{"compound": "Cd1 O1", "space_group": "P4_2/mnm", "method": "DFT-PBEsol", "remark": "without LO-TO splitting", "highest-frequency Γ mode without LO–TO splitting [cm-1]": 489, "observed": "Cd1 O1 (rocksalt, Fm-3m): highest zone-centre phonon = 262 cm⁻¹ (infrared measurements)"}
{"compound": "ordered HfSn0.5Ge0.5O4", "space_group": "Cmmm", "method": "DFT-PBEsol", "remark": "without LO-TO splitting", "highest-frequency Γ mode without LO–TO splitting [cm-1]": 781}
{"compound": "ordered Zn0.25Cd0.75S", "space_group": "I-42m", "method": "DFT-r2SCAN", "remark": "without LO-TO splitting", "highest-frequency Γ mode without LO–TO splitting [cm-1]": 302}
{"compound": "stannite CuMn2InSe4", "method": "SevenNet-0 (machine-learned potential)", "remark": "without LO-TO splitting", "highest-frequency Γ mode without LO–TO splitting [cm-1]": 194}
{"compound": "Hg3TeS2", "space_group": "C2", "method": "DFT-HSE06", "remark": "without LO-TO splitting", "highest-frequency Γ mode without LO–TO splitting [cm-1]": 359}
{"compound": "Ni3 Si2 Zn1", "space_group": "P6/mmm", "method": "DFT-PBEsol", "remark": "without LO-TO splitting", "highest-frequency Γ mode without LO–TO splitting [cm-1]": 433}
{"compound": "Pt1 Rb2 Se2", "space_group": "Immm", "system": "+3.6% (100) biaxial strain", "method": "DFT-PBEsol", "remark": "without LO-TO splitting", "highest-frequency Γ mode without LO–TO splitting [cm-1]": 218}
{"compound": "Ag1 Ca2 Co3", "space_group": "R-3m", "method": "DFT-HSE06", "remark": "without LO-TO splitting", "highest-frequency Γ mode without LO–TO splitting [cm-1]": 232}
{"compound": "MgZn2AsClI2", "space_group": "Pm", "method": "DFT-HSE06", "remark": "without LO-TO splitting", "highest-frequency Γ mode without LO–TO splitting [cm-1]": 304}
{"compound": "Fe1 Ga12 Ru3", "space_group": "Amm2", "system": "+1.2% (001) biaxial strain", "method": "PET-MAD-S 1.6 (machine-learned potential)", "remark": "without LO-TO splitting", "highest-frequency Γ mode without LO–TO splitting [cm-1]": 315}
{"compound": "Sr2Au", "space_group": "Pnnm", "method": "HISS", "remark": "without LO-TO splitting", "highest-frequency Γ mode without LO–TO splitting [cm-1]": 127}
{"compound": "Fe1 Nb1 V2", "space_group": "Fm-3m", "method": "SevenNet-0 (machine-learned potential)", "remark": "without LO-TO splitting", "highest-frequency Γ mode without LO–TO splitting [cm-1]": 228}
{"compound": "Ti1 W6", "space_group": "R-3m", "method": "DFT-HSE06", "remark": "without LO-TO splitting", "highest-frequency Γ mode without LO–TO splitting [cm-1]": 302}
{"compound": "Ag1 Ba1 Sn1", "space_group": "Imm2", "method": "DFT-PBEsol", "remark": "without LO-TO splitting", "highest-frequency Γ mode without LO–TO splitting [cm-1]": 135}
{"compound": "Hf1 Pd2 Sn1", "space_group": "Fm-3m", "system": "in the LiPd2Sn lattice", "method": "DFT-HSE06", "remark": "without LO-TO splitting", "highest-frequency Γ mode without LO–TO splitting [cm-1]": 191}
{"compound": "ordered In0.5Al0.25Ga0.25Te", "space_group": "P1", "method": "DFT-r2SCAN", "remark": "without LO-TO splitting", "highest-frequency Γ mode without LO–TO splitting [cm-1]": 318}
{"compound": "Al1 In5 Sb6", "space_group": "P3m1", "method": "PET-MAD-S 1.6 (machine-learned potential)", "remark": "without LO-TO splitting", "highest-frequency Γ mode without LO–TO splitting [cm-1]": 308}
{"compound": "Heusler TiFe2Sn", "system": "+5.4% shear, axes [001] and [110]", "method": "DFT-HSE06", "remark": "without LO-TO splitting", "highest-frequency Γ mode without LO–TO splitting [cm-1]": 306}
{"compound": "Ca2 Cl5 Rb1", "space_group": "Immm", "system": "+1.2% shear, axes [010] and [100]", "method": "DFT-HSE06", "remark": "without LO-TO splitting", "highest-frequency Γ mode without LO–TO splitting [cm-1]": 245}
{"compound": "In2Ga2Se3Te", "space_group": "Cm", "system": "+1% biaxial strain in the (100) plane", "method": "SevenNet-0+D3(BJ) (machine-learned potential)", "remark": "without LO-TO splitting", "highest-frequency Γ mode without LO–TO splitting [cm-1]": 248}
{"compound": "As1 Bi1 Cs2 Li1 Na3", "space_group": "Pm", "method": "DFT (LDA)", "remark": "without LO-TO splitting", "highest-frequency Γ mode without LO–TO splitting [cm-1]": 286}
{"compound": "CoPdAgIn", "space_group": "Pmmm", "system": "+4.5% shear strain between [001] and [010]", "method": "DFT-HSE06", "remark": "without LO-TO splitting", "highest-frequency Γ mode without LO–TO splitting [cm-1]": 188}
{"compound": "Ag1 Br8 Cu1 Ga2", "space_group": "C2", "system": "pressure: 1.5 GPa", "method": "DFT-r2SCAN", "remark": "without LO-TO splitting", "highest-frequency Γ mode without LO–TO splitting [cm-1]": 280}
{"compound": "At3 Lu1", "space_group": "Cmcm", "method": "rVV10", "remark": "without LO-TO splitting", "highest-frequency Γ mode without LO–TO splitting [cm-1]": 125}